Task: estimate the r2SCAN+U result for gillespite I (BaFeSi4O10).
Answer: calculated Eg^dir 3.90 eV

Task: estimate the r2SCANh result for CdCl2 (R-3m, #166).
Answer: calculated Eg^dir 5.11 eV
Experiment gives it a band gap of 6.4 eV (single crystal, near-normal-incidence reflectance).

Task: estimate the r2SCAN0 result for BiVO2(SeO3)2 (P21/c).
Answer: calculated Eg^dir 4.85 eV

Q: What does HSEsol give for Ba2YInSe5 (Cmc2_1, #36)?
A: The calculated Eg^dir is 2.02 eV.
Experimentally, it has a band gap of 2.31 eV (powder, diffuse reflectance).

Q: What does AM05 give for Ba2BiInS5 (Cmc21)?
A: The calculated Eg^dir is 1.86 eV.

Task: estimate the HSE06+D3 result for MoF5 (C2/m, #12) (remark: D3 may have made this false).
Answer: calculated Eg^dir 2.48 eV

Q: What does revPBE give for CsCl-type TlBr (Pm-3m)?
A: The calculated Eg^dir is 2.28 eV.
As measured, TlBr (Pm-3m) has a smallest direct gap of 3.05 eV (optical).

Q: What does DD-r2SCANH with spin-orbit coupling give for TlSe-type TlInTe2 (r2SCAN+rVV10 optimized structure)?
A: The calculated Eg^dir is 1.07 eV.